bcc Rb
functional: PW91
DOS within ~0.2 eV of EF: 0.889 states/eV per atom
average band velocity magnitude at EF: 7.328 10⁵ m/s

trigonal AlCu [P3m1]
functional: LDA
DOS within ~0.2 eV of EF: 0.286 states/eV per atom
average band velocity magnitude at EF: 7.840 10⁵ m/s

MoP [P-6m2], at 4 GPa
functional: PBEsol
DOS within ~0.2 eV of EF: 0.372 states/eV per atom
average band velocity magnitude at EF: 6.447 10⁵ m/s
Hill shear modulus: 152.2 GPa
VRH Young's modulus: 381.1 GPa
c11: 388.4 GPa
c12: 146.1 GPa

tetragonal AuAg [P4/mmm]
functional: PBEsol
DOS within ~0.2 eV of EF: 0.231 states/eV per atom
average band velocity magnitude at EF: 12.00 10⁵ m/s
Hill shear modulus: 35.43 GPa
VRH Young's modulus: 98.45 GPa
VRH Poisson's ratio: 0.389
longitudinal sound velocity vl (polycrystalline): 3.598 km s⁻¹

hexagonal Ni3SnIn2 [P-6m2]
functional: optB86b-vdW
DOS within ~0.2 eV of EF: 0.524 states/eV per atom

TiWRuAl [F-43m]
functional: LDA+SOC
DOS within ~0.2 eV of EF: 1.091 states/eV per atom
average band velocity magnitude at EF: 3.261 10⁵ m/s

antiperovskite La3InN [Pm-3m]
functional: AM05
DOS within ~0.2 eV of EF: 0.493 states/eV per atom

hexagonal LaZn5 [P6/mmm]
functional: r²SCAN
DOS within ~0.2 eV of EF: 0.359 states/eV per atom

RuCuAl4 [I422]
functional: RPBE
DOS within ~0.2 eV of EF: 0.492 states/eV per atom

NaTl-type LiGa, -3% (001) biaxial strain
functional: PBE
remark: doubtful
DOS within ~0.2 eV of EF: 0.175 states/eV per atom

L12 PtCu3, +1.5% biaxial (111) strain at constant perpendicular cell length
functional: PBEsol
DOS within ~0.2 eV of EF: 0.469 states/eV per atom
average band velocity magnitude at EF: 5.147 10⁵ m/s
direction-averaged Drude plasma frequency: 6.534 eV
basal-plane Drude plasma energy ħω_p: 6.423 eV
ωp ∥ c: 6.749 eV
bulk resistivity × MFP, directional mean: 8.893 10⁻¹⁶ Ω m²

cubic MgAgSb [F-43m], P = 1.5 GPa
functional: PBEsol
DOS within ~0.2 eV of EF: 0.158 states/eV per atom
average band velocity magnitude at EF: 7.224 10⁵ m/s
Hill shear modulus: 23.64 GPa
VRH Young's modulus: 64.13 GPa
c11: 90.85 GPa
c12: 66.30 GPa
experiment: MgAgSb (I-4c2): Young's modulus 55 GPa (polycrystal, nanostructure, indentation)

rock-salt YS [Fm-3m]
functional: PBE
DOS within ~0.2 eV of EF: 0.460 states/eV per atom
average band velocity magnitude at EF: 8.634 10⁵ m/s
Hill shear modulus: 44.68 GPa
VRH Young's modulus: 115.8 GPa
c11: 231.9 GPa
c12: 26.29 GPa
experiment: shear modulus 48.88 GPa (NaCl type, polycrystal), Young's modulus 125.5 GPa (single crystal, isotropic average of ultrasonic single-crystal elastic constants), C11 250 GPa, C12 20 GPa

tetragonal Zr2Ni [I4/mcm]
functional: PBEsol
DOS within ~0.2 eV of EF: 1.027 states/eV per atom
direction-averaged Drude plasma frequency: 3.448 eV
basal-plane Drude plasma energy ħω_p: 3.569 eV
ωp ∥ c: 3.191 eV
bulk resistivity × MFP, directional mean: 11.69 10⁻¹⁶ Ω m²
basal-plane resistivity scaling figure of merit (ρ0λ): 11.18 10⁻¹⁶ Ω m²

α-Sc, P = 6 GPa
functional: LDA
DOS within ~0.2 eV of EF: 1.713 states/eV per atom
average band velocity magnitude at EF: 2.825 10⁵ m/s

Mo2IrCu [P4mm]
functional: PBEsol
DOS within ~0.2 eV of EF: 1.192 states/eV per atom
average band velocity magnitude at EF: 2.234 10⁵ m/s